First-principles data

compound & symmetry & case & method & remark & result & experiment \\
\hline
ScYO$_{3}$ & P3m1, No. 156 & - & HSEsol & - & calculated smallest direct gap 5.850 eV & - \\
ScGaN$_{2}$ & R$\bar{3}$m, No. 166 & - & PBEsol & without LO-TO splitting & highest zone-center phonon 637 cm⁻¹ & - \\
perite (PbBiO$_{2}$Cl) & - & - & PBE0@PBE & - & calculated smallest direct gap 3.610 eV & optical gap 2.45 eV (at an unstated temperature, by diffuse reflectance, on a powder) \\
W2SSeTe2 & P3m1 & +3% biaxial strain in the (0001) plane & SevenNet-0+D3(BJ) (machine-learned potential) & - & lowest optical phonon at the zone centre (negative if imaginary) 14.75 cm⁻¹ & - \\
AgNiPI & R3m & - & PET-OMat-S (machine-learned potential) & - & elastic constant C44 1.92 GPa; Poisson's ratio (Hill average) 0.430 & - \\
quartz-type GeO$_{2}$ & - & - & HSE06@PBE & - & calculated band gap 5.05 eV & band gap 6.6 eV (hexagonal, quartz type) \\
HfCl$_{4}$ & P2/c, No. 13 & - & HSE06@PBE & - & calculated smallest direct gap 5.413 eV & - \\
NbMoCN & P3m1 & - & PET-MAD-S 1.6 (machine-learned potential) & - & volume 10.9 Å³ per atom & - \\